Simulation summary

Q: What does PBEsol give for RbLiWO4 (P63) (remark: doubtful: the cell is unstable against strain in DFT)?
A: The stiffness matrix element C11 is 35.95 GPa, the stiffness matrix element C12 is 14.80 GPa, the stiffness matrix element C13 is 13.57 GPa, the stiffness matrix element C33 is 52.30 GPa and the stiffness matrix element C44 is -20.91 GPa.

Q: What does PBEsol give for Ru5Fe3 (P2/m, #10)?
A: The density is 11.31 g/cc, the mean nearest-neighbour (NN) spacing is 2.555 Å, the lattice constant a is 5.171 Å, the unit cell dimension b is 3.690 Å, the cell parameter along the c axis is 5.177 Å and the cell angle beta (conventional cell) is 91.00 °.

Task: estimate the PBEsol result for InAuPd2 (P42/mmc, #131).
Answer: formation energy -0.4 eV per atom

Task: estimate the HSE06 result for TaK3SeTe3 (Cm, #8) (Cm ordering, 44% unlike pairs).
Answer: calculated bandgap 2.1 eV

Q: What does MACE-MPA-0 (machine-learned potential) give for AgPt7 (Fm-3m, #225)?
A: The v_L (polycrystal) is 3.962 km s⁻¹, the transverse acoustic velocity v_T in polycrystalline form is 1.742 km s⁻¹ and the Debye characteristic temperature from elastic data is 233.7 K.

Task: estimate the r2SCAN result for Cd3Zn4SSe6 (Cm).
Answer: formation energy -0.8 eV per atom

Q: What does r2SCAN+rVV10 give for tritin tetraoxide (Sn3O4) (P21/c, #14) (+0.75% uniaxial strain parallel to [001])?
A: The hole effective mass (harmonic mean over directions) is 2.254 m_e, the strain energy E_s is 0.219 meV/atom and the uniaxial stress (tension positive) is 0.663 GPa.

Q: What does HSE06+D3(BJ) give for SiSe2 (P21/c)?
A: The calculated E_g^dir is 3.295 eV.

Q: What does TPSS give for ScGe3O6H3 (R3m, #160)?
A: The m_e* is 0.86 m_e.

Task: estimate the PBEsol result for TaTi2MgO6 (R3, #146) (remark: doubtful: the average over energy may be far from the value at the Fermi level itself, and can even change the other way).
Answer: density of electronic states g(E) within roughly 0.2 eV on either side of the Fermi level 0.441 states/eV per atom

Task: estimate the rev-vdW-DF2 result for Ti2ReS2Se4 (P3m1, #156).
Answer: atomic volume 21 Å³ per atom

Q: What does PBEsol give for Mn3Al2Ge (Cmmm) (remark: without LO-TO splitting)?
A: The highest optical phonon frequency at Γ is 368 1/cm.

Q: What does PET-OMat-S (machine-learned potential) give for Zr2TiC2 (Immm, #71) (biaxially strained by +3% in the (001) plane)?
A: The atomic volume is 15 Å³ per atom.

In experiments on unstrained RuGe (B20 cubic, P213), the band gap is 0.15 eV (ceramic, electrical resistivity).
Q: What does PBEsol give for B20 RuGe (P213) (+0.75% uniaxial strain along [001]) (remark: doubtful: the gap is so narrow that the bands may be crossed or inverted)?
A: The calculated E_g^dir is 0.239 eV.

Q: What does PBEsol give for Hf3AlN (Cmcm)?
A: The formation energy is -1.0 eV per atom.

Task: estimate the HSE06 result for La4ZnNi3O10 (P-1).
Answer: highest spin moment of any atom 1.716 Bohr magnetons

Q: What does HSE06 give for silver tetrathioarsenate (Ag3AsS4) (Pmn21, #31) (biaxially strained by +2% in the (100) plane)?
A: The calculated bandgap is 1.6 eV.

Task: estimate the MACE-MPA-0 (machine-learned potential) result for NiLa3O (Pm-3m, #221).
Answer: compression modulus 70 GPa

Q: What does PBEsol give for InCu2Gd2 (P4/mbm, #127)?
A: The magnetic moment is 2.9 μB/atom.

Q: What does GW (G0W0@HSE06) give for Zr2N2O (I4/mmm) (+2% biaxial strain in the (100) plane)?
A: The calculated bandgap is 3.3 eV.

Q: What does r2SCAN-L give for Ba4N2BrI (R-3m, #166)?
A: The calculated E_g^dir is 1.207 eV.

Q: What does PBEsol give for Co3Fe3Cu2 (Cmmm)?
A: The atomic volume is 11 Å³ per atom.

Q: What does WC give for Sr2PtCoSi2 (P-4m2)?
A: The density of electronic states g(E) within roughly 0.2 eV on either side of the Fermi level is 0.530 states/eV per atom.

Q: What does LDA give for CdNb2O6 (C2/m) (-1.2% biaxial strain in the (001) plane)?
A: The strain energy E_s is 2.753 meV/atom and the direction-averaged in-plane stress σ_ip (positive for tension) is -2.907 GPa.

Q: What does r2SCAN give for Sn2InCuO6 (R3, #146) (-1% uniaxial strain parallel to [11-20])?
A: The mean strain normal to the load axis is 0.381 %.

Task: estimate the SevenNet-0 (machine-learned potential) result for NaClF (I4/mmm, #139) (remark: doubtful: the cell is unstable against strain in DFT).
Answer: stiffness matrix element C11 54.02 GPa, stiffness matrix element C12 8.76 GPa, stiffness matrix element C13 10.84 GPa, stiffness matrix element C33 35.48 GPa and stiffness matrix element C44 -1.10 GPa

Q: What does HSE06+D3(BJ) give for C10H10F6IN2P (C2/m) (remark: doubtful)?
A: The hole effective mass (harmonic mean over directions) is 1.594 m_e.

Task: estimate the PET-OMat-S (machine-learned potential) result for TaWV2GeSi (Pm).
Answer: wavenumber of the lowest-lying optical phonon at the Brillouin zone centre (negative if imaginary) 76.74 1/cm

Task: estimate the PET-OMat-S (machine-learned potential) result for TiSiC2 (P63mc, #186).
Answer: atomic volume 12 Å³ per atom

Q: What does PBEsol give for PtPd5La2Si (Cm, #8)?
A: The atomic volume is 18 Å³ per atom.

Q: What does SevenNet-l3i5 (machine-learned potential) give for Si4CGe3 (P3m1, #156)?
A: The atomic volume is 19 Å³ per atom.

Q: What does SCAN0 give for GaTlSSe (P63mc, #186) (+2.4% uniaxial strain parallel to [11-20])?
A: The calculated bandgap is 1.6 eV.